Simulation summary

Q: What does GGA-PBEsol give for Si4GeSn3 in Cmm2 (+4.5% biaxial strain in the (001) plane) (remark: without LO-TO splitting)?
A: The ω_max(Γ) is 375 1/cm.

Task: estimate the MACE-MPA-0+D3(BJ) (machine-learned potential) result for MgOBr in C2/m (remark: without LO-TO splitting).
Answer: ω_max(Γ) 836 1/cm

Task: estimate the PET-OMat-S (machine-learned potential) result for VW2 in P-3m1 (remark: without LO-TO splitting).
Answer: ω_max(Γ) 261 1/cm

Task: estimate the HSE06 hybrid DFT result for Sc₆O in P-31m (P = 0.5 GPa) (remark: without LO-TO splitting).
Answer: ω_max(Γ) 345 1/cm

Task: estimate the PET-MAD-S 1.6 (machine-learned potential) result for TiPtSi in P6₃mc (remark: without LO-TO splitting).
Answer: ω_max(Γ) 356 1/cm

Task: estimate the PET-OMat-S (machine-learned potential) result for VTi₂SiC₄ in P3m1 (remark: without LO-TO splitting).
Answer: ω_max(Γ) 764 1/cm

Task: estimate the PET-MAD-S 1.6 (machine-learned potential) result for CuGe₂Bi₃ in Imm2 (remark: without LO-TO splitting).
Answer: ω_max(Γ) 198 1/cm

In experiments on unstrained Li2O (antifluorite, Fm-3m), the highest zone-centre phonon is 520 cm⁻¹ (powder, Raman spectroscopy).
Q: What does r2SCAN meta-GGA give for antifluorite Li₂O (+1.6% equibiaxial strain in (110)) (remark: without LO-TO splitting)?
A: The ω_max(Γ) is 540 1/cm.

Task: estimate the MACE-MPA-0 (machine-learned potential) result for TiVCN in P4mm (remark: without LO-TO splitting).
Answer: ω_max(Γ) 618 1/cm

Task: estimate the CHGNet 0.3.0 (machine-learned potential) result for SnSi3Ge4 in P3m1 (at 0.5 GPa) (remark: without LO-TO splitting).
Answer: ω_max(Γ) 302 1/cm

Q: What does SevenNet-l3i5 (machine-learned potential) give for LiAcPb₂Se₄ in I4/mmm (remark: without LO-TO splitting)?
A: The ω_max(Γ) is 134 1/cm.

Task: estimate the GGA-PBEsol result for AuCu₆Zn in P4/mmm (remark: without LO-TO splitting).
Answer: ω_max(Γ) 233 1/cm

Q: What does GGA-PBEsol give for Cs6Te2SeS in P3 (remark: without LO-TO splitting)?
A: The ω_max(Γ) is 362 1/cm.

Q: What does PET-OMat-S (machine-learned potential) give for double perovskite Sr₂AlTaO₆ in Fm-3m (remark: without LO-TO splitting)?
A: The ω_max(Γ) is 834 1/cm.

In the lab, LuH2 (Fm-3m) shows a highest zone-centre phonon of 1200 cm⁻¹ (powder, Raman spectroscopy).
Q: What does HSE06 hybrid DFT give for fluorite-type LuH2 in Fm-3m (remark: without LO-TO splitting)?
A: The ω_max(Γ) is 1216 1/cm.

Q: What does PET-OMat-S (machine-learned potential) give for WPtAg in P4/nmm (+2.4% biaxial strain in the (001) plane) (remark: without LO-TO splitting)?
A: The ω_max(Γ) is 197 1/cm.

Q: What does PET-MAD-S 1.6 (machine-learned potential) give for Ti₃Pd₅ in P4/mmm (-1.6% equibiaxial strain in (110)) (remark: without LO-TO splitting)?
A: The ω_max(Γ) is 247 1/cm.

Q: What does r2SCAN meta-GGA give for PbCu2O3 in Cmmm (remark: without LO-TO splitting)?
A: The ω_max(Γ) is 578 1/cm.

Q: What does GGA-PBEsol give for Ti₂In in P6₃/mmc (remark: without LO-TO splitting)?
A: The ω_max(Γ) is 275 1/cm.

Q: What does r2SCAN meta-GGA give for In₆N₃PAs₂ in P31m (P = 4 GPa) (remark: without LO-TO splitting)?
A: The ω_max(Γ) is 520 1/cm.

Q: What does GGA-PBEsol give for TaCrSiC₃ in P3m1 (with the lattice vectors of TaMoSiC₃) (remark: without LO-TO splitting)?
A: The ω_max(Γ) is 739 1/cm.

Q: What does r2SCAN meta-GGA give for TaRh₂B₄ in Immm (+0.75% [001] uniaxial strain) (remark: without LO-TO splitting)?
A: The ω_max(Γ) is 735 1/cm.

Task: estimate the HSE06 hybrid DFT result for Cd3Se2Te in P3m1 (+3% biaxial strain in the (0001) plane, other dimensions held) (remark: without LO-TO splitting).
Answer: ω_max(Γ) 184 1/cm

Task: estimate the GGA-PBEsol result for Zr₅W in C2/m (with the lattice vectors of Ta₅W) (remark: without LO-TO splitting).
Answer: ω_max(Γ) 229 1/cm